Computed values

MgAg3Zn3, (0001) film, about 9 Å thick (on the ordered crystal's own axes), with Hg for the outermost Ag by optPBE-vdW → theoretical E_g 0.00 eV
SrZnBiH (P3m1), (11-20) slab, 9.0 Å film by HSE12 → theoretical E_g 2.15 eV
In3N2P (Imm2), (100) slab, 7.4 Å film by BEEF-vdW → theoretical E_g 0.67 eV
TiVS4 (I41md) by HSE06 hybrid DFT → theoretical E_g 0.00 eV
HfTiMoNi (F-43m) by DFT (PBEsol) → theoretical E_g 0.00 eV
Zr2Co2Cu (P4/mbm) by r2SCAN+rVV10 → theoretical E_g 0.00 eV
UPS (P4/nmm), (100) surface, 11.1 Å film by r2SCAN meta-GGA → theoretical E_g 0.00 eV; vs measured: bulk UPS (P4/nmm): band gap = 0 eV (a metal, no gap)
NpSi (Cmcm), (001) slab, 10.2 Å film by HSE06 hybrid DFT → theoretical E_g 0.00 eV